Formula  Symmetry  Case  expt.  Theory  Remark  Result
Ag₂NiO₂  R3̄m  -  volume 11.82 Å³/atom (diffraction)  r²SCAN+U  -  mean atomic volume 11.9 A^3/atom
TiSn₃O₈  P2  -  -  r²SCAN+rVV10  -  density 6.47 g/cm^3; formation energy with respect to competing phases 25 meV per atom; cohesion energy 5.46 eV per atom
SnSi2Se4S2  Ibam  -  -  r²SCAN  -  density 3.25 g/cm^3; formation energy with respect to competing phases 40 meV per atom; cohesion energy 3.70 eV per atom
Cs₂AgSeCl  Cmc2₁  -  -  optB86b-vdW  -  net magnetic moment μ 0.00 μ_B/atom
TiGe₃O₈  P3₁21  neutral O monovacancy (V_O)  -  HSE06  -  M_tot(with vacancy) − M_tot(pristine) 0.00 μB
cubic BaNbO₃  -  -  -  r²SCAN+rVV10  -  heat of formation -3.19 eV per atom
Ta7Fe6  R-3m  (0001) surface  -  r²SCAN  on the Ta side of (0001), next to Ta  activation barrier Ea for dissociative adsorption of CH₄(g) calculated with the r2SCAN functional 0.25 eV; DFT-r2SCAN reaction barrier for CH₄ dissociation from the adsorbed molecular precursor 0.42 eV; r2SCAN transition-state energy for CH₄ dissociation 0.25 eV; CH₄ dissociated-state energy with the fragments next to each other (r2SCAN meta-GGA) -0.95 eV
Mg₈TiHg₇  R3m  -  -  r²SCAN  the magnetic order is undecided  largest atomic magnetic moment 1.13 μB; magnetization 0.00 T; absolute DOS spin polarization at EF 0.00 %; energetic preference for ferromagnetism over the lowest-lying alternative ordering 0.0 meV per magnetic atom
Ti2RuIr2Si2  I-42d  -  -  r²SCAN  -  net magnetic moment μ 0.00 μ_B/atom
Ir₁₆ZnAl₁₅  Fm3̄m  -  -  r²SCAN  -  bulk elastic modulus 252 GPa
Pm₂Zr₂O₇  Ama2  -  -  r²SCAN  4f moments left out  net magnetic moment μ 0.00 μ_B/atom
Li4Ca3Ge2N6  C2/m  -  -  r²SCAN  -  net magnetic moment μ 0.00 μ_B/atom
Ta₃WSiB₄  Pmmn  element: Si  -  r²SCAN  -  γ (most stable face and termination) 1.82 J m⁻²; work function ϕ of the energetically favoured termination of the easiest-to-form crystal face 4.68 eV
CuBe3AlO5  R-3m  -  -  r²SCAN+U  -  mean atomic volume 8.0 A^3/atom
CaPdAs  I4₁md  -  -  r²SCAN+rVV10  -  bulk elastic modulus 85 GPa
Hf₃Pt₂CuInSn₂  Imm2  (010) surface plane  -  r²SCAN  -  surface formation energy 1.86 J m⁻²
SnSi₂O₅  P2₁/c  -  -  r²SCAN  -  net magnetic moment μ 0.00 μ_B/atom
HfGe2  Cmcm  (021) surface  -  r²SCAN  -  surface formation energy 1.04 J m⁻²
Au₇Cd  I4/mmm  (114) surface plane  -  r²SCAN  -  vacuum work function 4.98 eV
Ta₂VB₄  Immm  interstitial H atom (Hᵢ)  -  r²SCAN  in a cell of 28 atoms  H binding energy (one added atom) -1.06 eV; lattice volume expansion due to a single hydrogen interstitial 2.3 Å3
bismuth tetroxide  C2/c  -  -  the study of doping limits (r²SCAN, against HSE06's band edges)  -  n-type pinning energy below the CBM -0.24 eV
InGeTe  R3̄m  -  -  r²SCAN+rVV10  -  bulk elastic modulus 29 GPa
Na2Zn7Sn2As8  Pm  -  -  r²SCAN+rVV10  -  mean atomic volume 22.2 A^3/atom
Cu₂W₄O₁₁Te₂  Ccce  -  -  r²SCAN  -  density 7.07 g/cm^3; formation energy with respect to competing phases 47 meV per atom; cohesion energy 5.76 eV per atom; density of states at the Fermi level 0.21 per eV per atom